At the HSE06 hybrid DFT level, Mg$_2$Hg$_3$Zn$_2$S$_7$ [R3m] shows a calculated density of 5.126 g/cm3, a mean nearest-neighbor separation of 2.439 Å, an a-axis lattice constant of 4.028 Å, a c of 69.54 Å and an average nearest-neighbor distance at the 4-coordinate S site of 2.475 Å.

Experimentally, Mg2Ge (Fm-3m) has a density of 3.09 g/cm³ (298 K). At the r2SCAN meta-GGA level, Mg$_2$Ge [P$\bar{6}$2m] shows a calculated density of 3.396 g/cm3, a mean nearest-neighbor separation of 2.746 Å, an a-axis lattice constant of 7.072 Å, a c of 4.106 Å and a minimum nearest-neighbour distance for Mg of 2.670 Å.

According to rVV10, C3H12GaN [R3m] has a calculated density of 1.404 g/cm3 and a mean nearest-neighbor separation of 1.234 Å.

According to r2SCAN meta-GGA, Mg2ZnCdO4 [P1] (P1 order) has a calculated density of 5.785 g/cm3, a mean nearest-neighbor separation of 2.113 Å, an a-axis lattice constant of 5.354 Å, a lattice parameter b of 6.132 Å and a c of 6.192 Å.

At the GGA-PBEsol level, DyRbSe$_2$ [R$\bar{3}$m] shows a calculated density of 5.683 g/cm3, a mean nearest-neighbor separation of 2.994 Å, an a-axis lattice constant of 4.176 Å, a c of 23.56 Å and an average nearest-neighbor distance at the 6-coordinate Rb site of 3.391 Å.

According to HSE06+D3, H4GeNBr3 [R3] has a calculated density of 2.936 g/cm3, a mean nearest-neighbor separation of 1.664 Å and an a-axis lattice constant of 7.502 Å.

According to r2SCAN meta-GGA, Nb$_3$W$_5$ [Im$\bar{3}$m] (-1.2% biaxial strain in the (001) plane) has a calculated density of 15.23 g/cm3, a mean nearest-neighbor separation of 2.768 Å, a minimum distance from W to its nearest neighbors of 2.768 Å, a longest W bond length in the first coordination shell of 2.768 Å and a perpendicular strain ε$_⊥$ along the (001) normal of 1.020 %.

According to r2SCAN meta-GGA, MgMoN$_2$ [R$\bar{3}$m] has a calculated density of 6.256 g/cm3, a mean nearest-neighbor separation of 2.138 Å, an a-axis lattice constant of 2.959 Å, a c of 15.57 Å and an average nearest-neighbor distance at the 6-coordinate Mo site of 2.132 Å.

Measurements on TbPtBi (F-43m) find a = 6.665 Å (powder X-ray diffraction). At the GGA-PBEsol level, TbPtBi [F$\bar{4}$3m] shows a calculated density of 12.62 g/cm3, a mean nearest-neighbor separation of 2.887 Å, an a-axis lattice constant of 6.666 Å and an average nearest-neighbor distance at the 4-coordinate Bi site of 2.887 Å.

As measured, SO2 (phase not stated) has a density of 1.9 g/cm³. At the HSE06+D3 level, SO$_2$ [P4$_2$/mbc] shows a calculated density of 2.466 g/cm3, a mean nearest-neighbor separation of 1.501 Å, an a-axis lattice constant of 8.527 Å, a c of 4.745 Å and an average nearest-neighbor distance at the 3-coordinate S site of 1.573 Å.

At the r2SCAN meta-GGA level, ZrSn$_3$S$_7$Se [R3m] shows a calculated density of 4.284 g/cm3, a mean nearest-neighbor separation of 2.593 Å, an a-axis lattice constant of 7.458 Å, a c of 18.12 Å and an average nearest-neighbor distance at the 6-coordinate Zr site of 2.594 Å.

At the r2SCAN meta-GGA level, Sr$_2$TiBiS$_6$ [R$\bar{3}$] shows a calculated density of 4.221 g/cm3, a mean nearest-neighbor separation of 2.564 Å, an a-axis lattice constant of 7.185 Å, a c of 16.48 Å and an average nearest-neighbor distance at the 2-coordinate S site of 2.577 Å.